Compound & Symmetry & Case & Method & Remark & Result & observed \\
\hline
YInTe$_3$ & Cmc2$_1$ & (010) face & r2SCAN+rVV10 & - & ionization potential 5.72 eV & - \\
rhombohedral K2Sn2O3 & R-3m & (10-17) surface & r2SCAN+rVV10 & - & surface energy 0.55 J/m2 & - \\
BaCaSi & Pnma & interstitial fluorine (F$_{i}$) & the study of a defect (r2SCAN, against HSE06's band edges) & - & defect's formation energy in mid-gap, under the growth that favours it 1.09 eV; interstitial's formation energy in mid-gap, from its element -5.01 eV & - \\
La$_2$Sn$_2$O$_7$ & P2$_1$/c & - & r2SCAN meta-GGA & - & bulk modulus 51 GPa & La2Sn2O7 (Fd-3m): bulk modulus = 190 GPa (polycrystal, ultrasonic resonance) \\
Pr3Si2S8I & C2/c & - & HSE06 hybrid DFT & 4f levels left out & calculated least direct gap 3.53 eV; calculated band gap with spin-orbit coupling 3.43 eV & - \\
Zr$_2$TaSi$_2$ & P4/mbm & - & r2SCAN, harmonic & - & lowest optical phonon at Γ (negative if imaginary) by r2SCAN 101 cm⁻¹; highest phonon at Γ without the LO shift by r2SCAN 435 cm⁻¹; lowest phonon among the waves that double the cell (negative if imaginary) by r2SCAN 87 cm⁻¹; most imaginary phonon (negative, or 0 if there is none) by r2SCAN 0 cm⁻¹; top of the phonon spectrum by r2SCAN 436 cm⁻¹; mean phonon frequency by r2SCAN 237 cm⁻¹ & - \\
Ba8In8O19 & Cm & (201) surface & r2SCAN meta-GGA & may be polar & surface energy 0.94 J/m2 & - \\
TiRh$_2$Sn$_2$ & P$\bar{3}$m1 & - & r2SCAN meta-GGA & - & formation energy -0.60 eV/atom & - \\